| formula | symmetry | system | theory | remark | calculated band gap [eV] | expt. |
|---|---|---|---|---|---|---|
| Fe2NiPd | P4/nmm | - | HSE | - | 0.00 | - |
| Ti8AgPdZn2 | I4/mmm | +0.5% uniaxial strain along [001] | HSE | - | 0.00 | - |
| AlSiSb | P-3m1 | - | MN12-L | - | 0.70 | - |
| Mg2SnSiN4 | I-4 | -4.5% biaxial (001) strain at constant perpendicular cell length | vdW-DF2 | - | 2.42 | - |
| MgInSnP | P4mm | - | HSE | - | 0.00 | - |
| post-perovskite CaPtO3 | - | shear strain of +0.75% between the [100] and [010] directions | r²SCAN | - | 1.56 | - |
| Cd2Y4Au4ZnAgIn6 | Imm2 | - | GGA-PBEsol | - | 0.00 | - |
| TlGaSTe | P3m1 | +3% (0001) biaxial strain | HSE06+D3(BJ) | - | 0.00 | - |
| Cd6Ni | R-3 | - | GGA-PBEsol | - | 0.00 | - |
| Ru2CoPt4Ti | P4/mmm | - | HSE | not the ground state | 0.00 | - |
| FeZn13 | C2/m | -1.2% (001) biaxial strain | HSE | - | 0.00 | - |
| YNi4B | P6/mmm | at a pressure of 7.5 GPa | vdW-DF2 | - | 0.00 | YNi4B (P6/mmm) at ambient pressure: band gap = 0 eV (a metal, no gap) |
| VMoPt8 | P4/m | - | HSE | - | 0.00 | - |
| SrMg2NiF8 | P2/m | magnetic ordering: 120° spiral | rVV10+U | - | 5.62 | - |
| Hf3Se4Te2 | C2/m | at a pressure of 0.5 GPa | HSE06+D3(BJ) | - | 0.41 | - |
| SbAlBP3 | Imm2 | - | EV93 | - | 0.00 | - |